Computed values

Calculations on MgCN₂ [#122] with r2SCAN yield a mass density of 1.94 g cm⁻³ and a cohesion energy of 5.39 eV/atom.
Calculations on CsAlF₄ [#189] with DD-r2SCANH with spin-orbit coupling yield an E_g^dir − E_g (DD-r2SCANH) of 0.00 eV.
With r2SCAN, we obtain for TlBiHf₂O₆ [#146] an average volume per atom of 14 Å^3/atom.
Calculations on CsIO₃ [#160] with r2SCAN0 yield a calculated band gap of 5.5 eV. In the lab, it shows a band gap of 4.2 eV (powder).
With r2SCAN+U, we obtain for BeCrO₄ [#82] a formation energy from the elements of -2.0 eV/atom.
Calculations on LiMgBN₂ [#119] with r2SCANh yield a calculated band gap of 3.7 eV.
Calculations on NaAgIn2Te4 [I-4] with Slack's formula on r2SCAN+rVV10's elastic constants yield a lattice thermal conductivity estimated with the Slack equation at 300 K of 0.3 W m-1 K-1.
With r2SCAN, we obtain for ZrOSe [P213] an average volume per atom of 17 Å^3/atom.
Calculations on Tl₃SbTeSe₂ [#4] with HSE06 yield a calculated minimum direct band gap of 1.43 eV and a calculated E_g (with SOC) of 1.00 eV.
With HSE06, we obtain for LiZrPdTl [F-43m] a calculated band gap of 0.8 eV.
Calculations on NaLiMn₃S₄ [#111] with r2SCAN yield an energy of bipolar splitting of 0.00 eV.
Calculations on Mg₄Zr₅Ni₆ [#38] with r2SCAN yield a total magnetic moment per atom of 0.0 μB per atom.
With PBE, we obtain for ZrBeC [#194] a formation energy from the elements of -0.6 eV/atom.
With r2SCAN, we obtain for Ra₂PbFeO₆ [#107] a formation energy from the elements of -2.0 eV/atom.
With r2SCAN+U, we obtain for Ba2Fe4Cr2O11 [R32] an average volume per atom of 14 Å^3/atom.
Calculations on RbV₂O₄ [#12] with PBE yield a formation energy from the elements of -2.2 eV/atom.
Calculations on Sc₅CuAs₃ [#193] with PBE yield an average volume per atom of 18 Å^3/atom.
Calculations on CaRuRh2Si2 [Imma] with r2SCAN yield a total magnetic moment per atom of 0.0 μB per atom.
Calculations on PaMo₆S₈ [#148] with r2SCAN yield a formation energy from the elements of -1.0 eV/atom.
Calculations on Ba₃Sr₃Ta₂O₁₁ [#1] with HSE06 yield a total magnetic moment per atom of 0.0 μB per atom.
Calculations on Ti₃Sn₂ [#166] with r2SCAN yield a mass density of 5.97 g cm⁻³, a decomposition energy (negative if stable) of 123 meV per atom, a cohesion energy of 4.38 eV/atom and a density of states at the Fermi level of 0.54 per eV per atom.
With r2SCAN, we obtain for RhPd₂H₅ [#119] a H Bader charge of -0.13 e.
With r2SCAN, we obtain for NaFeCoAs₂ [#129] a maximum magnetic moment on an individual atom of 2.86 Bohr magnetons, a spontaneous magnetization of 0.04 T, an absolute spin polarisation at the Fermi level of 25 % and an E(lowest non-FM order) − E(FM) of -314 meV per magnetic atom.
Calculations on KWF₆ [#71] with r2SCAN+U yield a calculated band gap of 2.0 eV.
Calculations on ZrIBr [#11] with r2SCAN+rVV10 yield a formation energy from the elements of -1.3 eV/atom.
Calculations on Tm₃AlS₆ [#146] with r2SCAN yield a formation energy from the elements of -2.1 eV/atom.
Calculations on TiFeCo₂ [#225] with r2SCAN yield a calculated band gap of 0.0 eV.
Calculations on K₇Te₈ [#10] with r2SCAN yield a mass density of 3.29 g cm⁻³, a decomposition energy (negative if stable) of 74 meV per atom, a cohesion energy of 2.50 eV/atom and a density of states at the Fermi level of 0.41 per eV per atom.
Calculations on SrNiPd4Sb3 [Amm2] (no spin) with r2SCAN yield a mass density of 8.44 g cm⁻³, a cohesion energy of 3.98 eV/atom and a density of states at the Fermi level of 0.42 per eV per atom.
With r2SCAN, we obtain for CsAg2As [I41/amd] a bulk elastic modulus of 27 GPa.
With r2SCAN, we obtain for MgOsO₄ [#65] a total magnetic moment per atom of 0.0 μB per atom.
With r2SCAN+U, we obtain for NiVO4 [C2/c] (remark: the magnetic order is undecided) a maximum magnetic moment on an individual atom of 1.07 Bohr magnetons, a spontaneous magnetization of 0.17 T and an E(lowest non-FM order) − E(FM) of 1 meV per magnetic atom.